Cs3Mn2F7 (space group I4/mmm) by PBE+U => volume 19 Å³ per atom
CuAlGaSe4 (space group I-4) by PBEsol => energy of formation -0.5 eV per atom
tetragonal ordered CdS₀.₂₅Se₀.₅Te₀.₂₅ (space group P4mm) by HSE06 => computed band gap 0.0 eV
orthorhombic GeNbCSn (space group Pmm2) by PET-OMat-S (machine-learned potential) (remark: doubtful: it relaxed to a cell whose proportions differ from the given one's by over 8%) => energy of formation 0.5 eV per atom
cubic LuFe₂ (space group Fd-3m) by LDA => density of states within about 0.2 eV of the Fermi level 0.880 states/eV per atom, spin polarisation near the Fermi level 13.78 %, largest spin moment on one atom 1.454 μB [experimental value: ordered moment 1.67 μB (for Fe, polarized neutron scattering)]
trigonal LaScO₃ (lanthanum scandate) (space group P3m1) by rVV10 => computed smallest direct gap 3.581 eV [experimental value: LaScO3 (Pnma): band gap 6.0 eV (onset of optical conductivity)]
hexagonal CdSnSe₂ (space group P-6m2), at a pressure of 3 GPa by LDA => volume 28 Å³ per atom
tetragonal Ba₂RuNbO₆ (space group P4/mmm) by MACE-MPA-0 (machine-learned potential) (remark: without LO-TO splitting) => top optical phonon 567 cm⁻¹
Sc3InN4 (space group Cmmm), +2% uniaxial strain along [001] by PBE => mean electron mass 0.32 electron masses
trigonal Pt₃Se₄Te₂ (space group P3m1), biaxially strained by +2% in the (0001) plane by r²SCAN+rVV10 => density of states within about 0.2 eV of the Fermi level 0.294 states/eV per atom
monoclinic ordered In₀.₂Ga₀.₆Al₀.₂N (space group Cm) by SevenNet-l3i5+D3(BJ) (machine-learned potential) (remark: without LO-TO splitting) => top optical phonon 710 cm⁻¹
orthorhombic ordered SrCuSi₀.₅Ge₀.₅ (space group Pmm2) by PBEsol => volume 22 Å³ per atom